{"compound": "rhombohedral Sc₂Co₁₇B₃", "space_group": "R3̄m", "method": "DFT (PBE)", "mean atomic volume [Å3/atom]": 11.5}
{"compound": "orthorhombic FeTaS₄", "space_group": "Cmmm", "system": "under biaxial strain of -0.5% in the (001) plane", "method": "DFT (PBE)", "mean atomic volume [Å3/atom]": 18.2}
{"compound": "rocksalt PbTe", "space_group": "Fm3̄m", "lab value": "volume = 33.61 Å³/atom (298 K, diffraction)", "method": "DFT (r2SCAN)", "mean atomic volume [Å3/atom]": 34.9}
{"compound": "rhombohedral MgSiN₂", "space_group": "R3m", "method": "PW91", "mean atomic volume [Å3/atom]": 11.2}
{"compound": "MgHg2PAs", "space_group": "P3m1", "method": "TPSS", "mean atomic volume [Å3/atom]": 22.1}
{"compound": "CrB-type YGe", "space_group": "Cmcm", "method": "DFT (PBE)", "mean atomic volume [Å3/atom]": 22.9}
{"compound": "trigonal In₂AlP₃", "space_group": "P3m1", "method": "PET-OMat-S (machine-learned potential)", "mean atomic volume [Å3/atom]": 24.5}
{"compound": "LiCuBr2", "space_group": "P-4m2", "system": "-0.75% biaxial strain in the (001) plane", "method": "PBE+D3(BJ)", "mean atomic volume [Å3/atom]": 21.8}
{"compound": "tetragonal Ag₂PdSiO₄", "space_group": "I4̄m2", "method": "SevenNet-l3i5 (machine-learned potential)", "mean atomic volume [Å3/atom]": 12.2}
{"compound": "rhombohedral perovskite LaAlO₃", "lab value": "volume = 10.85 Å³/atom (diffraction)", "method": "RPBE", "mean atomic volume [Å3/atom]": 11.4}
{"compound": "rock-salt SnS", "space_group": "Fm-3m", "lab value": "volume = 24.39 Å³/atom (diffraction)", "method": "AM05", "mean atomic volume [Å3/atom]": 24.3}
{"compound": "ScAlIn2O6", "space_group": "R3", "method": "DFT (r2SCAN)", "mean atomic volume [Å3/atom]": 11.3}
{"compound": "mixed-valence perovskite CsAuCl₃", "lab value": "volume = 30.49 Å³/atom (diffraction)", "method": "MACE-MPA-0+D3(BJ) (machine-learned potential)", "mean atomic volume [Å3/atom]": 30.3}
{"compound": "vacancy-ordered double perovskite Cs₂SnCl₆", "system": "P = 1 GPa", "lab value": "Cs2SnCl6 (Fm-3m) at ambient pressure: volume = 30.97 Å³/atom (diffraction)", "method": "DFT (PBEsol)", "mean atomic volume [Å3/atom]": 28.7}
{"compound": "ThCr2Si2-type Co₂ScSi₂", "method": "DFT (PBE)", "mean atomic volume [Å3/atom]": 13.7}
{"compound": "BaSrTa2O6", "space_group": "P4/mmm", "system": "+0.8% uniaxial strain along [100]", "method": "PET-MAD-S 1.6 (machine-learned potential)", "mean atomic volume [Å3/atom]": 13.4}
{"compound": "trigonal PbGe₁₅", "space_group": "P3m1", "method": "DFT (PBEsol)", "mean atomic volume [Å3/atom]": 23.8}
{"compound": "tetragonal TiSn₃O₈", "space_group": "I4̄2m", "method": "DFT-LDA", "mean atomic volume [Å3/atom]": 10.6}
{"compound": "hexagonal AgCo", "space_group": "P6̄m2", "method": "DFT (PBEsol)", "mean atomic volume [Å3/atom]": 13.8}
{"compound": "orthorhombic TiIrSi₄", "space_group": "Amm2", "method": "SevenNet-l3i5 (machine-learned potential)", "mean atomic volume [Å3/atom]": 14.1}
{"compound": "Li2VNbO6", "space_group": "Fm-3m", "method": "SevenNet-0 (machine-learned potential)", "mean atomic volume [Å3/atom]": 11.6}
{"compound": "orthorhombic RuSe₂", "space_group": "Pnnm", "lab value": "RuSe2 (Pa-3): volume = 17.41 Å³/atom (diffraction)", "method": "DFT (PBE)", "mean atomic volume [Å3/atom]": 18.7}
{"compound": "orthorhombic ZrO₂", "space_group": "Pca2₁", "lab value": "volume = 11.28 Å³/atom (diffraction)", "method": "DFT (PBE)", "mean atomic volume [Å3/atom]": 11.6}
{"compound": "hexagonal NiSb", "system": "under biaxial strain of +1% in the (0001) plane", "lab value": "unstrained NiSb (P63/mmc): volume = 17.28 Å³/atom (diffraction)", "method": "MACE-MPA-0 (machine-learned potential)", "mean atomic volume [Å3/atom]": 18.0}